Calculated properties

- Cd3SeTe2 [P3m1], -2.4% uniaxial strain along [0001]: HSE06@PBE calculated Eg^dir 1.132 eV
- Ga3Y [Pm-3m, No. 221], at 10 GPa: PBE mean atomic volume 17 Å³ per atom
- GaB5N5P [P3m1, No. 156]: GFN1-xTB (tight binding) density of electronic states g(E) within roughly 0.4 eV on either side of the Fermi level 0.190 states/eV per atom
- K2NiF4-type Rb2MgF4 [I4/mmm], on the lattice of Rb2MnF4: PBEsol average nearest-neighbor distance 2.277 Å, mean distance between the magnesium site and the 6 closest atoms 2.064 Å
- HfZnCu2Se4 [I-4, No. 82], -2% uniaxial strain along [001]: PBEsol calculated energy band gap 1.1 eV
- TlCu2Lu [Fm-3m, No. 225]: PBEsol incompressibility 100 GPa
- trigonal selenium [P3221, No. 154], +1.6% biaxial strain in the (10-10) plane: PBE+D3(BJ) mean atomic volume 25 Å³ per atom [lab value: unstrained Se (P3121): volume = 26.10 Å³/atom (diffraction)]
- Ta3Cu5 [P-6m2, No. 187]: PBE density of electronic states g(E) within roughly 0.2 eV on either side of the Fermi level 1.021 states/eV per atom